Simulation summary

| crystal | space group | theory | remark | heat of formation [eV per atom] | measured |
|---|---|---|---|---|---|
| Al2 Ga1 N4 P1 | I-42m | PET-MAD-S 1.6 (machine-learned potential) | doubtful: it relaxed to a cell whose proportions differ from the given one's by over 8% | -0.77 | - |
| C1 N1 Nb1 Ta1 | P3m1 | MACE-MPA-0 (machine-learned potential) | - | -0.67 | - |
| C2 Mo1 Ta1 | P-3m1 | GGA-PBEsol | - | -0.13 | - |
| Al2 Cu1 Ir1 | P-6m2 | DFT-LDA | - | -0.36 | - |
| Co2 Mo1 Ru1 | P4/mmm | r2SCAN meta-GGA | - | 0.13 | - |
| Al2 C1 N1 Ti4 | P-3m1 | GGA-PBE | doubtful: it includes the strain energy of another functional's geometry | -0.97 | - |
| Al3 Co1 Ti1 | P3m1 | PET-OMat-S (machine-learned potential) | - | -0.29 | - |
| Bi1 Cl6 Cs2 Li1 | Fm-3m | GGA-PBEsol | - | -1.66 | - |
| In3As2Sb | I-4m2 | DFT-LDA | - | -0.15 | - |
| ordered Mg0.5Zn0.5Se | P3m1 | DFT-LDA | - | -0.93 | - |
| Al5 Ta1 Ti1 V1 | P4/mmm | DFT-LDA | doubtful: it includes the strain energy of another functional's geometry | -0.31 | - |
| zinc-blende cadmium telluride | - | revPBE+D3(BJ) | - | -0.24 | formation enthalpy -92 kJ/mol (298 K) |
| LaPd2 | P6/mmm | PW91 | - | -0.75 | - |
| C1 N2 Nb2 W1 | P-6m2 | GGA-PBEsol | - | -0.75 | - |
| C2 Si1 Zr1 | P3m1 | GGA-PBEsol | - | 0.00 | - |
| Ta1 V1 W2 | P4/mmm | vdW-DF-cx | - | -0.05 | - |
| C1 Nb2 Si1 | P-6m2 | PET-OMAD-S (machine-learned potential) | - | -0.41 | - |
| Hf1 Pd1 Ru1 Si2 | I-4m2 | PET-OMat-S (machine-learned potential) | - | -0.70 | - |
| Be1 Cd1 S1 Se1 | P3m1 | GGA-PBEsol | - | -0.58 | - |
| Ca1 Cu5 | P6/mmm | r2SCAN meta-GGA | - | -0.11 | - |
| Lu1 Rb1 Se2 | R-3m | r2SCAN meta-GGA | doubtful: it includes the strain energy of another functional's geometry | -1.96 | - |
| Al2 As2 B1 Sb1 | I-4m2 | PET-OMAD-S+D3(BJ) (machine-learned potential) | - | 0.10 | - |
| C2 Nb1 W1 | Pmm2 | PET-MAD-S 1.6 (machine-learned potential) | - | -0.32 | - |
| C1 Ti1 V1 | R3m | r²SCAN+SOC | doubtful: it includes the strain energy of another functional's geometry | -0.63 | - |
| Al1 N3 Sc1 Y1 | P3m1 | PET-MAD-S 1.6 (machine-learned potential) | - | -1.74 | - |
| Al1 Ni1 | R-3m | GGA-PBEsol | - | -0.42 | Al1 Ni1 (β′, Pm-3m): formation enthalpy -118 kJ/mol, or -0.611 eV/atom (298 K) |
| Cu2Sb | P4/nmm | GGA-PBE | - | 0.01 | formation enthalpy -12 kJ/mol (thermochemical compilation) |
| Al2 As3 Ga1 | P3m1 | DFT-LDA | doubtful: it includes the strain energy of another functional's geometry | -0.44 | - |
| Al1 Cu2 Ru1 | F-43m | WC | - | -0.18 | - |
| As3 Bi1 Mg6 | Cm | DFT-LDA | - | -0.52 | - |
| silver bismuth sulfide | R-3m | revTPSS | doubtful: it includes the strain energy of another functional's geometry | -0.23 | AgBiS2 (phase not stated): formation enthalpy -118.6 kJ/mol (298 K, EMF) |
| C2 Hf1 Ta1 | P4/mmm | MACE-MPA-0 (machine-learned potential) | - | -0.87 | - |